DFT results

Task: estimate the DFT-HSE06 result for a thin (110)-oriented layer of Y2RuCo (roughly 7 Å in thickness, outermost Co sites occupied by Cu).
Answer: calculated band gap 0.0 eV

Task: estimate the DFT-r2SCAN result for the (100) surface of PbCdSnTe3 [Imm2] (6.6 Å film).
Answer: calculated band gap 0.0 eV

Task: estimate the HSE12s result for the Y2Sc2AlN5(100) surface [C2/m] (thickness t = 14.1 Å).
Answer: calculated band gap 0.2 eV

Task: estimate the DFT-HSE06 result for the (010) surface of Zr2Ti3Ge4 [P21/c] (13.8 Å film).
Answer: calculated band gap 0.0 eV

Q: What does DFT-HSE06 give for the Ti3Nb2Ru5(110) surface [P2/m] (thickness t = 8.4 Å)?
A: The calculated band gap is 0.0 eV.

Q: What does N12 give for the PtAg2Cu4(11-20) surface [R3m] (thickness t = 6.8 Å)?
A: The calculated band gap is 0.0 eV.

Q: What does DFT-HSE06 give for the Ti3Ag(100) surface [P4/nmm] (thickness t = 8.6 Å)?
A: The calculated band gap is 0.0 eV.

Task: estimate the DFT-PBEsol result for Ta10Nb2Ru3 [Cm].
Answer: calculated band gap 0.0 eV

Task: estimate the DFT-HSE06 result for GdCuCd [P-62m].
Answer: calculated band gap 0.0 eV

Task: estimate the DFT-r2SCAN result for the (11-20) surface of AlNbC2 [R-3m] (6.2 Å film) (remark: doubtful: the gap is so narrow that the bands may be crossed or inverted).
Answer: calculated band gap 0.0 eV

Q: What does DFT-HSE06 give for the MgZn2O3(010) surface [Pmn2_1] (thickness t = 9.6 Å)?
A: The calculated band gap is 3.0 eV.
When MgZn2O3 (alloy, P63mc) is measured, the band gap is 3.99 eV (film, optical transmission).

Task: estimate the DFT-HSE06 result for Mg3S2Se [Cc].
Answer: calculated band gap 4.1 eV

Q: What does DFT-HSE06 give for the Pb3SnSSe3(010) surface [Cm] (thickness t = 4.2 Å)?
A: The calculated band gap is 2.1 eV.

Task: estimate the DFT-HSE06 result for a thin (100)-oriented layer of K2PdS2 (thickness ≈ 9 Å).
Answer: calculated band gap 0.0 eV

Q: What does DFT-HSE06 give for the (10-10) surface of ScZr2N3 [P-3m1] (5.5 Å film)?
A: The calculated band gap is 0.0 eV.

Q: What does HSE12s give for the Fr2SnI4(001) surface [I4/mmm] (thickness t = 9.6 Å)?
A: The calculated band gap is 1.3 eV.

Task: estimate the DFT-HSE06 result for the (101) surface of RuIrCu [P4/nmm] (10.4 Å film).
Answer: calculated band gap 0.0 eV

Task: estimate the DFT-r2SCAN result for the (100) surface of CdTe [P42/mnm] (11.9 Å film).
Answer: calculated band gap 1.7 eV
Experimentally, bulk CdTe (F-43m) has a band gap of 1.4 eV (298 K, direct).

Q: What does HISS give for the Rb2RhCo2S4(110) surface [Fmmm] (thickness t = 9.8 Å)?
A: The calculated band gap is 1.7 eV.

Task: estimate the DFT-PBEsol result for the Cs2MgI4(100) surface [I4/mmm] (thickness t = 11.6 Å).
Answer: calculated band gap 2.6 eV

Task: estimate the HSE06+D3(BJ) result for NbSn2S6 [R-3].
Answer: calculated band gap 0.0 eV

Q: What does DFT-r2SCAN give for the Cd2HgTe3(010) surface [Imm2] (thickness t = 13.8 Å)?
A: The calculated band gap is 1.1 eV.

Task: estimate the WC result for a (110) film of Zr3NbPd2 (about 10 Å thick ({110} on the underlying cubic axes)).
Answer: calculated band gap 0.0 eV

Q: What does r²SCAN+D3(BJ) give for TiTeSe2 [Pm]?
A: The calculated band gap is 0.0 eV.

Q: What does DFT-PBEsol give for the KAsSeO6(11-20) surface [P312] (thickness t = 4.8 Å)?
A: The calculated band gap is 2.6 eV.

Task: estimate the HSEsol result for the (110) surface of stishovite (SiO2) [P42/mnm] (8.9 Å film).
Answer: calculated band gap 5.6 eV
As measured, bulk SiO2 (P42/mnm) has an optical gap of 8.75 eV (single crystal, 290 K, optical absorption threshold).

Task: estimate the DD-r²SCANH result for orthorhombic MgGeN2 [Pna21].
Answer: calculated band gap 4.9 eV
Experiment gives MgGeN2 (Pna21) a band gap of 4.28 eV (film, optical transmittance).

Q: What does HISS give for a thin (101)-oriented layer of PdAuAl4 (around 14 Å thick, {111} surface in the parent cubic setting)?
A: The calculated band gap is 0.0 eV.

Q: What does DFT-HSE06 give for a (10-10) film of TiTaAl (about 8 Å thick, with In for the outermost Al)?
A: The calculated band gap is 0.0 eV.

Q: What does DFT-HSE06 give for the Co2AgAl3(110) surface [P4/mmm] (thickness t = 8.0 Å)?
A: The calculated band gap is 0.0 eV.

Q: What does PBEsol+D3 give for Be2ZnCd2SSe4 [Cm]?
A: The calculated band gap is 1.4 eV.

Q: What does optB88-vdW give for Au6In2BiSb3 [Pm]?
A: The calculated band gap is 0.0 eV.